r2SCAN gives Si substituting for P (site 3 of 6) in In5Al2NP6 in P1 (1 in 12) a substitutional energy of 2.52 eV. HISS predicts that scandium orthoniobate in C2/c, No. 15 has a calculated direct gap E_g,dir of 5.965 eV. Experimentally, ScNbO4 (P2/c) has an optical gap of 4.8 eV (from a fit with excitons, not a Tauc plot, at room temperature, by diffuse reflectance, on a powder). vdW-DF3-opt1 gives a (100) slab of SnCs2Br4I2 in I4/mmm, No. 139 (11.9 Å film) a calculated direct gap E_g,dir of 1.127 eV. In the lab, SnCs2Br4I2 (alloy, Fm-3m) shows a band gap of 1.63 eV (film, from diffuse reflectance spectra). PBEsol predicts that a (10-10)-oriented slab of titanium bismuth phosphide (Ti6Bi2P) (about 12 Å thick (on the ordered crystal's own axes), with Sc for the outermost Ti) has an average DOS within approximately ±0.2 eV of the Fermi level of 0.945 states/eV per atom, a spin polarization near the Fermi level of -3.87 % and a maximum local spin moment of 0.177 Bohr magnetons. PET-OMat-S (machine-learned potential) predicts that Al at the Ga position (AlGa) in GaNaGeO4 in I-4, No. 82 (1 in 5) has a substitutional energy of -2.99 eV. HSE06 predicts that the (001) surface of V10Co in C2/m (11.1 Å film) (remark: doubtful: it includes the strain energy of another functional's geometry) has a specific surface energy of 3.24 J/m². PBEsol+DMFT gives barium nickel oxide (Ba3NiO4) in R-3c, No. 167 a highest long-lived on-site d-electron moment in the paramagnetic (PM) phase of 1.876 Bohr magnetons and a maximum equal-time d-shell moment of 1.922 Bohr magnetons. HSE06 predicts that the (100) surface of CaY2O2 in I4/mmm (7.8 Å film) (remark: doubtful: it includes the strain energy of another functional's geometry) has a specific surface energy of 0.77 J/m². N12-SX predicts that a (100) slab of Ba2SbSnP in P21/m, No. 11 (22.1 Å film) has a calculated direct gap E_g,dir of 0.622 eV. PBEsol predicts that a (100)-oriented slab of CoCdOS (about 11 Å thick (on the ordered crystal's own axes)) has a vacuum work function of 4.66 eV. PBEsol predicts that a (100) slab of cadmium tin selenide (CdSn4Se5) in I4/m, No. 87 (14.0 Å film) has a conduction band minimum below the vacuum level of 4.02 eV. LDA gives a (100) slab of Ga3N2P in Imm2, No. 44 (8.5 Å film) (remark: doubtful: it includes the strain energy of another functional's geometry) a specific surface energy of 1.20 J/m². EAM (force field) predicts that intermetallic Fe4Pt5Ni4 in I4/m, No. 87 has a single-crystal elastic constant C44 of 78.80 GPa, a Poisson's ratio ν_H in the Hill approximation of 0.394, an isotropic aggregate V_P of 4.110 km/s, a transverse wave speed c_T in a polycrystalline solid of 1.718 km/s and a Debye temperature (elastic) of 251.2 K. AM05 predicts that a (010) slab of intermetallic Ca3Pd2Sn3 in C2/m, No. 12 (9.2 Å film) has an average DOS within approximately ±0.2 eV of the Fermi level of 0.521 states/eV per atom. HSE06 predicts that Sc at the Ti position (ScTi) (next to 3 In, 8 Pd and 3 Ti) in intermetallic Ti2Pd3In in P-3m1, No. 164 (1 in 12) has a substitutional energy of -1.10 eV. rMS-RPBEl gives a (010) slab of intermetallic In4Bi in C2/m, No. 12 (7.0 Å film) an average DOS within approximately ±0.2 eV of the Fermi level of 0.450 states/eV per atom. r²SCAN-L predicts that intermetallic Au2ZnAl2 in Pmmn, No. 59 has an average DOS within approximately ±0.2 eV of the Fermi level of 0.233 states/eV per atom. PBEsol+U predicts that a (10-10) slab of CmCl3 in P63/m, No. 176 (12.7 Å film) (remark: doubtful: it includes the strain energy of another functional's geometry) has a specific surface energy of 0.13 J/m². r2SCAN predicts that the (110) surface of MgRhCoSi in F-43m (8.2 Å film) has an average nearest-neighbor distance of 2.448 Å, a height difference between the highest and lowest nuclei in the film of 7.161 Å and a minimum atomic pair distance r_min of 2.399 Å. r2SCAN gives the (11-20) surface of V4GeSiN2 in P-6m2 (7.3 Å film) an average nearest-neighbor distance of 2.081 Å, a height difference between the highest and lowest nuclei in the film of 6.269 Å and a minimum atomic pair distance r_min of 1.860 Å. HSE06 predicts that Ca2CdSbBi in Cmc21, No. 36 has an effective mass of electrons of 0.28 m_e. HSE06 gives lithium orthoantimonate in P2/c, No. 13 an enthalpy of formation of -1.94 eV/atom. HSE12 predicts that vanadium at the Mo position (6-fold site) in tetragonal pentamolybdenum trisilicide in I4/mcm, No. 140 (10% V) has an average DOS within approximately ±0.4 eV of the Fermi level of 0.374 states/eV per atom. PET-OMat-S (machine-learned potential) predicts that a (010) slab of yttrium chromium manganese oxide (Y2CrMnO6) in P21/c, No. 14 (11.3 Å film) (remark: not the ground state) has a specific surface energy of 1.18 J/m².